Calculated properties

| crystal | symmetry | system | theory | remark | result | experimental value |
|---|---|---|---|---|---|---|
| In2 N5 Sc2 Y1 | R$\bar{3}$m | neutral indium on the scandium site (In$_{\mathrm{Sc}}$), 30 atoms/cell | HSEsol | - | calculated largest spacing between adjacent energy levels near the Fermi level 2.808 eV; calculated energy gap between occupied and unoccupied states 2.808 eV | - |
| Cs1 H4 Li1 O5 S1 | Cm | neutral oxygen vacancy defect (v$_{\mathrm{O}}$) (site 3 of 4), 24 atoms/cell | HSE06@PBE | - | calculated largest spacing between adjacent energy levels near the Fermi level 5.577 eV; calculated energy gap between occupied and unoccupied states 5.577 eV | - |
| Ga2AlP2Sb | Imm2 | under -2.25% of biaxial strain in the (001) plane ({001} on the underlying tetragonal axes) | DFT-r2SCAN | - | calculated largest spacing between adjacent energy levels near the Fermi level 1.093 eV; calculated energy gap between occupied and unoccupied states 1.093 eV | - |
| ScIn2AlGa2N6 | Cm | O substituting for N (next to 3 In and 1 Sc), 1 in 18 | DFT-r2SCAN | - | calculated largest spacing between adjacent energy levels near the Fermi level 1.523 eV; calculated energy gap between occupied and unoccupied states 0.000 eV | - |
| Bi2 Cl1 La1 O4 | P4/mmm | neutral lanthanum on the bismuth site (La$_{\mathrm{Bi}}$), 32 atoms/cell | DFT-PBEsol | - | calculated largest spacing between adjacent energy levels near the Fermi level 1.787 eV; calculated energy gap between occupied and unoccupied states 1.787 eV | undoped Bi2 Cl1 La1 O4 (P21/c): band gap 2.79 eV (powder, optical absorption edge) |
| cubic ZnZrF$_{6}$ | - | neutral interstitial fluorine (F$_{\mathrm{i}}$), 32 atoms/cell | DFT (LDA) | - | calculated largest spacing between adjacent energy levels near the Fermi level 5.476 eV; calculated energy gap between occupied and unoccupied states 0.606 eV | - |
| H4NF | P63mc | - | PBEsol0 | - | calculated largest spacing between adjacent energy levels near the Fermi level 8.861 eV; calculated energy gap between occupied and unoccupied states 8.861 eV | - |
| Ga1 In1 N2 | P$\bar{4}$m2 | gallium-site tin (Sn$_{\mathrm{Ga}}$), sublattice concentration 1/8 | DFT-PBE | - | calculated largest spacing between adjacent energy levels near the Fermi level 0.220 eV; calculated energy gap between occupied and unoccupied states 0.000 eV | In0.5Ga0.5N (alloy, wurtzite, P63mc): band gap 1.75 eV (film, 295 K, optical absorption) |
| C6 Si5 Sn1 | P3m1 | neutral silicon vacancy defect (v$_{\mathrm{Si}}$) (site 5 of 5), 36 atoms/cell | r2SCAN0 | doubtful: the moment doesn't fit the electron count, so bands are partly filled on this k-mesh | calculated largest spacing between adjacent energy levels near the Fermi level 0.488 eV; calculated energy gap between occupied and unoccupied states 0.000 eV; total magnetization of the cell 1.5 μB; maximum local spin moment 0.411 μB | - |
| Mg1 O3 Sn2 | P2$_{1}$/m | neutral magnesium on the tin site (Mg$_{\mathrm{Sn}}$) (site 1 of 2), 24 atoms/cell | PBE+D3(BJ) | - | calculated largest spacing between adjacent energy levels near the Fermi level 1.488 eV; calculated energy gap between occupied and unoccupied states 1.488 eV | - |
| Ge1 O8 Si1 Zr2 | I$\bar{4}$ | - | mBJ | - | calculated largest spacing between adjacent energy levels near the Fermi level 5.311 eV; calculated energy gap between occupied and unoccupied states 5.311 eV | - |
| HfTiO4 | Pmc21 | - | HSEsol | - | calculated largest spacing between adjacent energy levels near the Fermi level 4.290 eV; calculated energy gap between occupied and unoccupied states 4.290 eV | HfTiO4 (orthorhombic, Pbcn): optical gap 3.42 eV (film, annealed, indirect allowed transition, XPS Hf:Ti 0.38:0.62, optical absorption) |
| Al1 Ga3 O6 | R3 | neutral gallium vacancy defect (v$_{\mathrm{Ga}}$) (site 3 of 3), 40 atoms/cell | PW91 | - | calculated largest spacing between adjacent energy levels near the Fermi level 2.861 eV; calculated energy gap between occupied and unoccupied states 0.000 eV | Al0.5Ga1.5O3 (alloy, monoclinic beta, C2/m): band gap 5.15 eV (film, XPS energy loss onset) |
| Ca1 O4 S1 | Pmn2$_{1}$ | neutral oxygen vacancy defect (v$_{\mathrm{O}}$) (site 1 of 3), 24 atoms/cell | HSEsol | - | calculated largest spacing between adjacent energy levels near the Fermi level 6.782 eV; calculated energy gap between occupied and unoccupied states 6.782 eV | - |
| N1 Na1 Sn1 | P6$_{3}$mc | - | DFT-HSE06 | - | calculated largest spacing between adjacent energy levels near the Fermi level 1.786 eV; calculated energy gap between occupied and unoccupied states 1.786 eV | - |
| Ge1 Si3 | R3m | germanium-site carbon (C$_{\mathrm{Ge}}$), +1.5% biaxial strain in the (0001) plane (cubic {111}), 1 in 7 substituted | GFN1-xTB (tight binding) | - | calculated largest spacing between adjacent energy levels near the Fermi level 0.368 eV; calculated energy gap between occupied and unoccupied states 0.368 eV | - |
| zinc-blende CdTe | F-43m | Ag substituting for Cd, 1 in 16 | DFT-PBE | - | calculated largest spacing between adjacent energy levels near the Fermi level 0.587 eV; calculated energy gap between occupied and unoccupied states 0.000 eV | undoped CdTe (zinc blende, F-43m): band gap 1.47 eV (298 K) |
| YGaAl2N4 | P3m1 | neutral N vacancy (next to 3 Al and 1 Ga), 32-atom cell | HSEsol | - | calculated largest spacing between adjacent energy levels near the Fermi level 2.264 eV; calculated energy gap between occupied and unoccupied states 0.000 eV; total magnetization of the cell 1 μB; maximum local spin moment 0.056 μB | - |
| Bi2 Se1 Te2 | P2/m | - | rev-vdW-DF2 | - | calculated largest spacing between adjacent energy levels near the Fermi level 0.321 eV; calculated energy gap between occupied and unoccupied states 0.321 eV | Bi2 Se1 Te2 (kawazulite, rhombohedral tetradymite-type, R-3m): band gap 0.3 eV (single crystal, 295 K, infrared reflectance with Kramers-Kronig analysis) |
| N2 O1 Ti2 | Cc | nitrogen-site carbon (C$_{\mathrm{N}}$) (site 1 of 2), 25% C doping | DFT-HSE06 | - | calculated largest spacing between adjacent energy levels near the Fermi level 1.063 eV; calculated energy gap between occupied and unoccupied states 1.063 eV; total magnetization of the cell 1 μB; maximum local spin moment 0.316 μB | - |
| S1 Se1 Sn1 | P3m1 | neutral interstitial oxygen (O$_{\mathrm{i}}$), 24 atoms/cell | HSE06@PBE | - | calculated largest spacing between adjacent energy levels near the Fermi level 1.042 eV; calculated energy gap between occupied and unoccupied states 1.042 eV | S1 Se1 Sn1 (alloy, P-3m1): band gap 1.59 eV (nanostructure, diffuse reflectance) |
| Al4 N1 P3 | P$\bar{4}$3m | phosphorus-site germanium (Ge$_{\mathrm{P}}$), sublattice concentration 1/12 | DFT-HSE06 | - | calculated largest spacing between adjacent energy levels near the Fermi level 0.572 eV; calculated energy gap between occupied and unoccupied states 0.572 eV; maximum local spin moment 0.282 μB | - |
| Ge3 N8 Si3 | R3 | - | PBE0@PBE | - | calculated largest spacing between adjacent energy levels near the Fermi level 5.340 eV; calculated energy gap between occupied and unoccupied states 5.340 eV | - |
| Cd1 Mg2 S4 Zn1 | R3m | neutral sulfur vacancy defect (v$_{\mathrm{S}}$) (next to 3 Mg and 1 Zn), 32 atoms/cell | DFT-r2SCAN | - | calculated largest spacing between adjacent energy levels near the Fermi level 1.934 eV; calculated energy gap between occupied and unoccupied states 1.934 eV | - |